## UCu2Ge2 [I4/mmm, #139]
hybrid DFT (HSE06) results
magnetic moment per atom: 0.55 Bohr magnetons per atom
observed: saturation moment per atom 0.176 μB

## nickel germanide (NiGe) [C2/m, #12]
CHGNet 0.3.0 (machine-learned potential) results
volume: 13.8 Å³ per atom
observed: NiGe (Pnma): volume 13.40 Å³/atom (diffraction)

## Ca2MnO3 [Immm], +3.6% uniaxial strain along [010]
DFT (LDA) results
electron band mass: 1.53 mₑ

## ordered GaAs0.875Sb0.125 [I-42m, #121]
DFT (r2SCAN) results
heat of formation: -0.42 eV atom⁻¹

## HfSn2S6, sheet, +1.2% biaxial strain in its plane
PET-OMat-S (machine-learned potential) results
strain energy: 2.832 meV/atom
average in-plane stress (tensile positive): 0.938 N/m

## Ti5Al3 [Cmmm, #65]
DFT (r2SCAN) results
heat of formation: -0.34 eV atom⁻¹

## Ti3Co2Si3 [Cmcm, #63], uniaxial [010] strain of +1.2%
DFT (PBEsol) results
theoretical electronic band gap: 0.00 eV

## Sn3CuO4 [Amm2]
rVV10 results
heat of formation: -1.19 eV atom⁻¹

## PdCu8 [I4/mmm, #139]
MVS results
theoretical electronic band gap: 0.00 eV

## Mo3CoNi2Si3 [P3m1, #156], with the lattice vectors of Nb3CoNi2Si3
MS-B86bl results
remark: doubtful
average DOS within approximately ±0.2 eV of the Fermi level: 0.617 states/eV per atom

## gallium antimonate (GaSbO4) [C2/m, #12]
DFT (r2SCAN) results
electron band mass: 0.25 mₑ

## KGaBr6 [P1, #1], uniaxial [001] strain of -3%
DFT (r2SCAN) results
remark: doubtful
harmonic mean of the directional hole effective masses: 2.573 mₑ